Simulation summary

DFT-r2SCAN gives BaZnOSe (P63mc) a 5p orbital population per Ba atom (occupied states) of 5.9, a normalized first moment of the occupied Ba 5p projected density of states about the VBM of -10.87 eV, a 3d orbital population per Zn atom (occupied states) of 10, a normalized first moment of the occupied Zn 3d projected density of states about the VBM of -5.58 eV, a 2p orbital population per O atom (occupied states) of 5.4 and a normalized first moment of the occupied O 2p projected density of states about the VBM of -1.38 eV. r2SCAN+rVV10 predicts that RbAl<sub>2</sub>Br<sub>8</sub> (rubidium aluminum bromide) (C2/m, monoclinic) has an average Rb Bader charge of 0.88 e, an average Al Bader charge of 2.36 e and an average Br Bader charge of -0.70 e. DFT-r2SCAN gives ThOs<sub>2</sub>Si<sub>2</sub> (thorium osmium silicide) (I4/mmm, tetragonal) a reflectivity for light of wavelength 450 nm of 40 %, a reflectivity for light of wavelength 550 nm of 40 %, a reflectivity for light of wavelength 633 nm of 36 % and a reflectivity for light of wavelength 650 nm of 37 %. r2SCAN+rVV10 predicts that BaSn<sub>2</sub>Te<sub>3</sub> (barium tin telluride) (P-3m1, trigonal) has an in-plane electron effective mass m*<sub>ab</sub> of 0.20 m0 and an electron effective mass m<sub>e</sub>* along the c direction of 1.1 m0. DFT-HSE06 predicts that Cs<sub>3</sub>HoNb<sub>2</sub>O<sub>8</sub> (cesium holmium niobium oxide) (P-3m1, trigonal) (remark: 4f levels left out) has a theoretical E<sub>g</sub> of 6.00 eV. DFT-r2SCAN predicts that Fe2Ni7 (P-31m) has a real relative permittivity (n² − k²) at 633 nm of -11 and an imaginary relative permittivity (2nk) at 633 nm of 24. GW (G0W0@r2SCAN) predicts that epsilon-lutetium sesquisulfide has a theoretical minimum vertical gap between the valence and conduction bands of 4.43 eV, a QP renormalization factor Z<sub>VBM</sub> of 0.78, a quasi-particle pole strength at the conduction band bottom of 0.80, a theoretical band gap including spin-orbit coupling of 4.03 eV and a theoretical direct gap E<sub>g</sub>,dir with spin-orbit coupling included of 4.39 eV. Experiment gives Lu2S3 (R-3c) a band gap of 3.44 eV (295 K, optical absorption edge). DFT-r2SCAN gives Nb<sub>3</sub>Rh<sub>2</sub>Pd intermetallic (P4/mmm, tetragonal) a N(E<sub>F</sub>) of 0.78 per eV per atom. r2SCAN+rVV10 predicts that CaLa2Te4 (P2/m) has a splitting of the top two valence bands of 0.02 eV. DFT-HSE06 predicts that GaTa(PO4)2(SO4) (Cc) has a theoretical E<sub>g</sub> of 5.18 eV. r2SCAN+U gives Ni<sub>2</sub>Fe<sub>3</sub>Sb(PO<sub>4</sub>)<sub>6</sub> (R3, rhombohedral) a 5p orbital population per Sb atom (occupied states) of 1.1, a normalized first moment of the occupied Sb 5p projected density of states about the VBM of -7.18 eV, a 3p orbital population per P atom (occupied states) of 1.0, a normalized first moment of the occupied P 3p projected density of states about the VBM of -5.29 eV, a 2p orbital population per O atom (occupied states) of 5.1 and a normalized first moment of the occupied O 2p projected density of states about the VBM of -3.09 eV. DFT-r2SCAN gives MgPtGa<sub>6</sub> intermetallic (C2/m, monoclinic) a theoretical E<sub>g</sub> of 0.00 eV. DFT-r2SCAN predicts that Zn<sub>2</sub>PtO<sub>4</sub> (zinc platinum oxide) (P4<sub>3</sub>22, tetragonal) has an atomic volume of 11.1 Å3/atom. DFT-r2SCAN gives Sc6Au5Ga (Cmmm) an unscreened plasma energy of the conduction electrons of 3.44 eV, a minimum unscreened plasma energy over polarizations of 2.99 eV, an energy of the lowest-lying plasmon of 12.39 eV, a −Re(ε)/Im(ε) at a wavelength of 633 nm of 0.17, a solar absorptance α<sub>s</sub> (opaque) of 44 % and a visible light transmittance of a 10 nm film of 45 %. DFT-r2SCAN predicts that Sr3Ga3Al2 (Pnma) has a N(E<sub>F</sub>) of 0.42 per eV per atom. r2SCAN+rVV10 predicts that 1T-vanadium(IV) sulfide has a minimum vanadium–sulfur bond distance d<sub>min</sub> of 2.36 Å. DFT-r2SCAN gives Ba<sub>2</sub>Ag(BO<sub>3</sub>)<sub>2</sub> (C2/m, monoclinic) a 2p orbital population per O atom (occupied states) of 5.1 and a normalized first moment of the occupied O 2p projected density of states about the VBM of -3.16 eV. DFT-r2SCAN gives NaEuBO<sub>3</sub> (C2/m, monoclinic) a conduction-band effective mass at 22° from the normal to the (001) plane of 0.40 m0, a b-axis electron effective mass of 0.79 m0 and an electron effective mass at 8° from [10−1] of 0.87 m0. DFT-r2SCAN gives Ga<sub>3</sub>Sn<sub>4</sub> intermetallic (C2/m, monoclinic) a N(E<sub>F</sub>) of 0.45 per eV per atom. DFT-r2SCAN gives Ba3Ge2Si2 (C2/m) an interband contribution to ε<sub>2</sub> at 3 eV of 9.8 and an interband contribution to ε<sub>2</sub> at 5 eV of 7.1. DFT-r2SCAN predicts that YAu<sub>4</sub> intermetallic (I4/m, tetragonal) has an elastic modulus c<sub>16</sub> of -7.6 GPa. r2SCAN+U predicts that cupric chromite (I4<sub>1</sub>/amd, tetragonal) has a conduction-band effective mass of 4.80 m0. r2SCAN shifted to the HSE06 gap predicts that CsMgGaF6 (Imma) has an absorption threshold for vertical transitions at α = 1 μm⁻¹ of 8.49 eV, a theoretical onset–gap separation (E<sub>onset</sub> − E<sub>gap</sub>) of 0.31 eV, an absorption threshold for vertical transitions at α = 10 μm⁻¹ of 9.45 eV, an absorption coefficient at 589 nm from direct transitions of 0.00 per μm and an ideal solar cell efficiency η (thickness L = 0.5 μm, direct absorption) of 0.0 %. r2SCAN+rVV10 gives TlMgMnTe<sub>3</sub> (thallium magnesium manganese telluride) (P2<sub>1</sub>/m, monoclinic) a mean Bader atomic volume of thallium of 30.8 Å3, a mean Bader atomic volume of magnesium of 7.3 Å3, a mean Bader atomic volume of manganese of 14.6 Å3 and a mean Bader atomic volume of tellurium of 43.6 Å3.